Computed values

| Formula | Symmetry | System | Theory | Remark | Result | experiment |
|---|---|---|---|---|---|---|
| AcCuSO6 | P312 | - | AM05+U | - | maximum local spin moment 0.833 Bohr magnetons | - |
| La2CoNiO6 | No. 148 | under +1.2% shear between [11-20] and [1-100] | HISS | - | maximum local spin moment 1.695 Bohr magnetons; energy relative to the unstrained structure 0.382 meV atom⁻¹; shearing stress (τ) 0.922 GPa | - |
| Gd2Si2O7 | No. 12 | (100)-plane biaxial strain: -0.75% | HSE06 hybrid DFT | - | maximum local spin moment 6.931 Bohr magnetons; energy relative to the unstrained structure 0.894 meV atom⁻¹; mean in-plane stress (negative in compression) -1.416 GPa | - |
| CaMgVI6 | No. 149 | under biaxial strain of +2% in the (0001) plane, other dimensions fixed | TM | - | maximum local spin moment 2.600 Bohr magnetons | - |
| MnAlF5 | Immm | +2.4% biaxial strain in the (100) plane | mTASK | - | maximum local spin moment 4.765 Bohr magnetons | unstrained MnAlF5 (phase not stated): ordered moment = 4.05 μB (for Mn, 1.2 K) |
| TiAgCl6 | No. 2 | - | mBEEF | - | maximum local spin moment 0.353 Bohr magnetons | - |
| NiY2SiO6 | No. 148 | - | DD-r2SCANH | - | maximum local spin moment 1.738 Bohr magnetons | - |
| YCrF6 | R-3 | -3% biaxial strain in the (0001) plane | HSE06 hybrid DFT | - | maximum local spin moment 2.578 Bohr magnetons; energy relative to the unstrained structure 2.290 meV atom⁻¹; mean in-plane stress (negative in compression) -0.567 GPa | - |
| BaIrSiO6 | No. 149 | uniaxial [11-20] strain of +2%, laterally clamped | HSE03 | - | maximum local spin moment 1.350 Bohr magnetons; energy relative to the unstrained structure 4.148 meV atom⁻¹; axial stress under uniaxial loading (tensile positive) 4.790 GPa | - |
| BaSrCrTaO6 | No. 216 | external pressure of 8 GPa | HSE06 hybrid DFT | not the ground state | maximum local spin moment 2.538 Bohr magnetons | - |
| Ba2ErPO6 | Fm-3m | - | BLYP+U | - | maximum local spin moment 2.941 Bohr magnetons | - |
| PbFe2I6 | No. 12 | same cell size and shape as PbMn2I6 | r2SCAN+rVV10 | - | maximum local spin moment 3.584 Bohr magnetons | - |
| Li2GaVO4 | No. 82 | - | LDA+U | - | maximum local spin moment 1.853 Bohr magnetons | - |
| Ni2As2O7 | No. 12 | external pressure of 15 GPa | mBJ | - | maximum local spin moment 1.821 Bohr magnetons | - |
| CuV2O6 | No. 2 | uniaxial [001] strain of +1%, laterally clamped | HSEsol | - | maximum local spin moment 0.741 Bohr magnetons | unstrained CuV2O6 (triclinic, P-1): ordered moment = 0.72 μB (for Cu, 0 K, powder neutron diffraction with NMR extrapolation) |
| Cu2MnSiSe2Te2 | No. 42 | - | HSE06 hybrid DFT | - | maximum local spin moment 4.573 Bohr magnetons | - |